Calculated properties

PBE run on aluminium monoxycarbide(11-20) surface [#187], film 6.9 angstroms in thickness finished: VBM depth below vacuum = 5.21 eV
PET-MAD-S 1.6 (machine-learned potential) run on bridgmanite (MgSiO3) [Pnma] finished: cell volume per atom = 8.1 Å^3/atom; vs lab value: volume = 8.12 Å³/atom (diffraction)
RPBE run on RuNiSi2 [P4/mmm] (remark: doubtful: it includes the strain energy of another functional's geometry) finished: ΔHf = -0.39 eV/atom
r2SCAN+D3(BJ) run on beta-molybdenum(IV) telluride, Bi at the Te position (site 2 of 4), 12.5% Bi substitution finished: DOS near EF (about ±0.4 eV) = 0.378 states/eV per atom
LDA run on tetragonal tungsten silicide(110) surface, film 4.5 angstroms in thickness finished: surface formation energy = 2.56 J m⁻²
PBEsol run on FeAs2, (100) film, about 10 Å thick, with P for the outermost As finished: WF = 4.88 eV
PBE run on ZnTl2I2Cl2 [#4] (remark: doubtful) finished: hole conductivity effective mass (directional harmonic mean) = 2.490 m₀
r2SCAN run on marcasite iron ditelluride(110) surface, film 11.9 angstroms in thickness (remark: doubtful) finished: DOS near EF (about ±0.2 eV) = 0.731 states/eV per atom
PBE run on scandium aluminum nitride (Sc2AlN3) [#139], (110) slab, film 8.8 angstroms in thickness finished: surface formation energy = 0.97 J m⁻²
PBEsol run on magnesium zinc oxide (MgZn2O3) [#8], neutral Mg-site vacancy (site 2 of 2), 36 atoms per supercell finished: net spin magnetisation per cell = 1.912 Bohr magnetons, largest atomic spin magnetic moment = 0.241 Bohr magnetons
PBEsol run on beta-FeB [Pnma], (001) surface, 7.9 Å film finished: surface formation energy = 3.30 J m⁻²
r2SCAN run on CuAu7 intermetallic [#225], neutral interstitial N atom, 32 atoms per supercell finished: largest displacement of a host atom = 0.265 Å
PBE run on NiSi2 [Fm-3m], (111) surface, 9.3 Å film (remark: doubtful: it includes the strain energy of another functional's geometry) finished: surface formation energy = 0.99 J m⁻²
PBEsol run on ScInN2 [R-3m], Pb substituting for In, under -2% of biaxial strain in the (0001) plane ({111} on the underlying cubic axes), 1 in 7 finished: unit-cell parameter a = 3.187 Å, c = 15.97 Å, average of the 6 shortest interatomic distances from the doping site = 2.379 Å, relative change in volume per atom = 1.407 %
r2SCAN+D4 run on InGa3Se3S [P3m1], neutral S vacancy, under +2% of biaxial strain in the (0001) plane (on the ordered crystal's own axes), 32-atom cell, from the pure elements (remark: doubtful: it includes the strain energy of another functional's geometry) finished: formation energy E_f = 3.79 eV
LDA run on anatase-type stannic oxide(100) surface, film 6.0 angstroms in thickness finished: CBM depth below vacuum = 5.54 eV; vs lab value: SnO2 (rutile, P42/mnm): electron affinity = 4.5 eV (approximate, from conduction band minimum versus vacuum)
LDA run on MgCuAl2 intermetallic [#63], (001) slab, film 14.2 angstroms in thickness finished: DOS near EF (about ±0.2 eV) = 0.360 states/eV per atom
rigid-ion Morse (force field) run on GeSiO4 [P21/c] finished: bulk elastic modulus = 291 GPa
HSE06@PBE run on ordered CdS0.5Se0.5 [#156], neutral Se-site vacancy (site 1 of 2), 32 atoms per supercell (remark: doubtful) finished: calculated maximum bandgap in the neighbourhood of the Fermi energy = 1.939 eV
PBE run on MoW2Te3Se3, atomically thin sheet (remark: doubtful) finished: VBM depth below vacuum = 4.97 eV
PBE run on CoFe intermetallic [#65], (010) slab, film 8.1 angstroms in thickness finished: spin polarization around the Fermi energy = -66.67 %, largest atomic spin magnetic moment = 2.905 Bohr magnetons
LDA run on niobium tungsten telluride (NbWTe4) [#8] finished: ΔHf = -0.21 eV/atom
MEAM (force field) run on bcc magnesium metal finished: Hill shear modulus = 18.68 GPa, Young's modulus E in the Hill approximation = 48.06 GPa, elastic tensor component C11 = 46.78 GPa, elastic tensor component C12 = 32.85 GPa, elastic tensor component C44 = 35.25 GPa, VRH Poisson's ratio = 0.286; vs lab value: Mg (P63/mmc): shear modulus = 17 GPa (approximate engineering value), Young's modulus = 44.8 GPa (298 K), Poisson's ratio = 0.289 (single crystal, Hill average of measured single-crystal constants)
PET-OMat-S+D3(BJ) (machine-learned potential) run on rock-salt YN [Fm-3m], (110) surface, 5.2 Å film finished: surface formation energy = 2.81 J m⁻²